First-principles data

Crystal, Space group, Functional, Remark, Result, experiment
Mo2W2SeTe7, Pm, DFT-LDA, doubtful: it includes the strain energy of another functional's geometry, E_f -0.23 eV atom⁻¹, -
ZrSi, Cmcm, PET-OMAD-S (machine-learned potential), -, volume per atom 19.9 Å³/atom, volume = 17.49 Å³/atom (diffraction)
NiCoRuSi6, Imm2, GGA-PBEsol, -, volume per atom 13.4 Å³/atom, -
TaCrAl10, P312, PET-OMat-S (machine-learned potential), -, volume per atom 15.6 Å³/atom, -